Computed values

At the PBE+D3(BJ) level, a 2D sheet of PtCdSb3 (I4mm, No. 107) (1 layer) shows a computed band gap of 0.0 eV. At the PBEsol level, a (110)-oriented CoSbO4 surface (Imma, No. 74) (6.3 Å film) shows an ionization energy of 5.7 eV. According to PBE, Pb4Hf2ZrSnO12 (Amm2, No. 38) (remark: doubtful) has a hole mass (harmonic mean over directions) of 0.667 m_e. At the PBE level, Al2GeSiO7 (Cm) shows a computed band gap of 3.6 eV. At the optB88-vdW level, WMoN2 (Cm, No. 8) shows a density of states within about 0.4 eV of the Fermi level of 0.461 states/eV per atom. At the LDA (VWN) level, a (001) film of Hf3C2N (about 14 Å thick) shows a computed band gap of 0.0 eV. At the PBEsol level, Cd substituting for Zn (10-fold site) in Lu2Zn17 (R-3m) (1 in 34) shows a substitution energy of 0.7 eV. At the PBEsol level, a neutral Al-on-Sc antisite (Al_Sc) in ScGa2AlN4 (P-42m, No. 111) (32-atom cell) shows a mean outward shift of the defect site's first shell of neighbours of -0.142 Å and a largest shift of a host atom of 0.142 Å. According to MACE-MPA-0 (machine-learned potential), substitutional Zn on the Cu site (Zn_Cu) in Ba2CuO2Cl (R-3m, No. 166) (1 in 4) has a substitution energy of 0.5 eV. At the PBE+D3(BJ) level, substitutional vanadium on the Ti site in Hf2TiSe6 (P-3m1, No. 164) (1 in 4) shows a lattice constant a of 3.641 Å, a lattice constant c of 17.93 Å, a mean distance from the doped site to its 6 nearest neighbours of 2.549 Å and a change in volume per atom of -0.598 %. According to PBEsol, substitutional B on the Ge site (B_Ge) (next to 1 Ge and 3 Sn) in SnGe3 (R3m, No. 160) (1 in 21) has a substitution energy of 0.8 eV. According to PBE+D3, a 2D sheet of alpha-tin monoxide (5 layers) has an electron affinity of 3.8 eV. Experiment gives SnO (P4/nmm) an electron affinity of 3.8 eV (printed film about 4 nm thick, UPS). According to LDA, the (11-20) surface of wurtzite SnC (P63mc) (3.5 Å film, hydrogen-capped) has a distance between the film's outermost nuclei other than H of 1.781 Å and a shortest distance between two atoms other than H of 2.142 Å. At the PBEsol level, the (001) surface of calcium selenate (CaSeO4) (I4_1/a, No. 88) (5.8 Å film) shows an electron affinity of 3.9 eV. According to rev-vdW-DF2, a neutral Sn vacancy (V_Sn) in GeSnSSe (R3m, No. 160) (28-atom cell, from the pure elements) (remark: doubtful) has a defect formation energy of 1.4 eV. According to r2SCAN+D3(BJ), the (001) surface of germanium dioxide (GeO2) (C2/m, No. 12) (12.8 Å film) has an ionization energy of 7.8 eV. At the PBEsol level, NaLi3Nb4O12 (R3, No. 146) (remark: doubtful) shows a mean electron mass of 1.20 m_e. At the LDA level, ZrTiN2 (R-3m, No. 166) shows a lattice constant a of 3.084 Å and a lattice constant c of 15.06 Å. According to PET-OMat-S (machine-learned potential), substitutional Ag on the Pd site (Ag_Pd) in Pt3PdSi2 (C222, No. 21) (1 in 4) has a substitution energy of 1.5 eV. At the PBEsol level, a (001)-oriented rock-salt zirconium nitride surface (20.5 Å film) shows a density of states within about 0.2 eV of the Fermi level of 0.344 states/eV per atom. According to PBE+D3(BJ), Ga8Se5S3 (Cm, No. 8) has an energy of formation of -0.6 eV/atom. At the PBEsol level, a (101)-oriented CoNiSi4 surface (P4/mmm, No. 123) (12.4 Å film) shows a work function of 5.0 eV. At the PW91 level, Au3Cd (Pm-3m, No. 221) shows a density of states within about 0.2 eV of the Fermi level of 0.317 states/eV per atom. According to PET-OMat-S+D3(BJ) (machine-learned potential), substitutional Bi on the Te site (Bi_Te) (site 3 of 3) in Te5Se (P2, No. 3) (1 in 20) has a substitution energy of -0.1 eV. According to r2SCAN, a neutral Te vacancy (V_Te) (site 1 of 6) in MgZn2Te3 (Cm, No. 8) (36-atom cell) has a mean outward shift of the defect site's first shell of neighbours of -0.012 Å and a largest shift of a host atom of 1.281 Å. According to rev-vdW-DF2, Al substituting for Ge in Ge2As2Te5 (P-3m1) (1 in 8) has a computed widest gap near the Fermi level of 0.303 eV and a computed gap between filled and empty levels of 0.000 eV. According to PBEsol, the (010) surface of lithium tantalate (LiTaO3) (Cmcm, No. 63) (15.1 Å film) has a work function of 5.4 eV. According to HSE06, a neutral Sb vacancy (V_Sb) (site 1 of 2) in GeSb2S2Te2 (R3m, No. 160) (28-atom cell) (remark: doubtful) has a net spin moment of the cell of 0.000 μB and a largest spin moment on one atom of 0.000 μB. At the r2SCAN level, a (100)-oriented GdPd2P2 surface (I4/mmm, No. 139) (8.2 Å film) (remark: doubtful: it includes the strain energy of another functional's geometry) shows a surface energy of 1.3 J/m2. At the PBEsol level, W5Re2 (C2/m, No. 12) shows an energy of formation of 0.1 eV/atom. According to rev-vdW-DF2, a 2D sheet of 3R-molybdenum ditelluride (R3m, No. 160) (1 layer) has an electron affinity of 4.0 eV. Experimentally, MoTe2 (P63/mmc) has an electron affinity of 4.14 eV (film, 5.6 nm, UPS valence edge combined with the Tauc gap). At the HSE06@PBE level, a (11-20)-oriented Zn2SSe surface (R3m, No. 160) (7.9 Å film) shows an ionization energy of 6.6 eV.